Simulation summary

crystal  symmetry  theory  volume [Å³/atom]  measured
Fe1 O2 Rb1  P6_322  r²SCAN+U  17.2  Fe1 O2 Rb1 (Pbca): volume = 16.86 Å³/atom (298 K, diffraction)